Computed values

ordered Ta0.5Nb0.5Ru (110) surface (space group P4/mmm), 8.6 Å slab by r2SCAN => electron work function 4.69 eV
ordered In0.25Al0.75N (010) surface (space group Cm), 8.0 Å slab by r2SCAN => conduction band minimum below the vacuum level 3.58 eV
intermetallic RbSrAu10 (space group P6/mmm) by LDA => volume 20.6 Å³ per atom
B2 nickel monoaluminide (101) surface, 12.2 Å slab by PBE => electron work function 4.77 eV [experimental value: NiAl (Pm-3m): work function = 4.8 eV (single crystal, (110) face)]
GaGe2SbSe4Te (space group P3m1) by MACE-MPA-0 (machine-learned potential) (remark: doubtful: it includes the strain energy of another functional's geometry) => E_f -0.24 eV/atom
HfZrSe4 (space group P-3m1), neutral Zr vacancy, 24-atom cell by PBE+D3(BJ) (remark: doubtful) => cell spin magnetic moment 1.985 μB, largest atomic spin magnetic moment 0.143 μB
C54 TiSi2 (space group Fddd) by PBE => volume 14.2 Å³ per atom [experimental value: volume = 14.14 Å³/atom (diffraction)]
niobium diarsenide (110) surface (space group I4/mmm), 7.2 Å slab by r2SCAN => DOS within ~0.2 eV of EF 0.532 states/eV per atom
beta-trisilicon tetranitride (0001) surface (space group P63/m), 7.3 Å slab by optB88-vdW => VBM depth below vacuum 6.01 eV
aluminium hydride (space group R-3c) by revPBE+D3(BJ) (remark: doubtful: it includes the strain energy of another functional's geometry) => E_f 0.02 eV/atom [experimental value: formation enthalpy = -11.4 kJ/mol (powder, calorimetry)]
ordered Zr0.5Ti0.5C (010) surface (space group Pmmn), 4.8 Å slab by LDA => electron work function 4.47 eV
ordered GaSe0.25S0.75 (space group P3m1), neutral missing sulfur atom (v_S) (site 1 of 3), biaxially strained by -0.8% in the (0001) plane, supercell of 32 atoms, pure-element chemical potentials by LDA (remark: doubtful: it includes the strain energy of another functional's geometry) => E_f 3.26 eV
InAl2GaO6 (indium aluminum gallium oxide) (space group R3) by LDA (remark: doubtful: it includes the strain energy of another functional's geometry) => E_f -2.62 eV/atom
HInO2 (space group Pmn21), neutral F interstitial, 32-atom cell by PBEsol => cell spin magnetic moment 1 μB, largest atomic spin magnetic moment 0.286 μB
ordered Mg0.25Zn0.75O (space group P3m1), neutral missing zinc atom (v_Zn) (site 3 of 3), 32-atom simulation cell, with respect to the elemental phases by PBE+D4 (remark: doubtful: it includes the strain energy of another functional's geometry) => E_f 5.68 eV
ordered ZnS0.5Se0.5 (space group R3m), neutral missing zinc atom (v_Zn) (next to 1 S and 3 Se), supercell of 28 atoms by LDA => theoretical largest Eg near the Fermi energy 1.332 eV, theoretical energy gap between occupied and unoccupied states 0.000 eV
4H-tin(IV) sulfide, atomically thin sheet, 4-layer-thick film by PBE0@PBE => theoretical E_gap 2.73 eV [experimental value: bulk SnS2 (4-layer polytype, P63mc): band gap = 2.22 eV (optical absorption)]
Na2CuInP2 (space group P-4m2), (001) surface, 21.3 Å film by LDA => electron work function 2.51 eV
B33 HfNi (space group Cmcm) by SevenNet-0 (machine-learned potential) => volume 16.3 Å³ per atom
BrHf2IN2, atomically thin sheet by HSE06 => theoretical largest Eg near the Fermi energy 1.858 eV, theoretical energy gap between occupied and unoccupied states 1.858 eV
TiNbB2 (titanium niobium boride) (space group Amm2) by r2SCAN+rVV10+SOC => DOS within ~0.2 eV of EF 0.380 states/eV per atom, mean Fermi speed 4.666 10⁵ m/s
C15 CaPd2, neutral missing calcium atom (v_Ca), supercell of 24 atoms by PBEsol => DOS within ~0.4 eV of EF 0.483 states/eV per atom
tetrapalladium sulfide (100) surface (space group P-421c), 5.2 Å slab by vdW-DF-cx => theoretical E_gap 0.00 eV
tin monocarbide (space group P63mc) by PBEsol => volume 15.9 Å³ per atom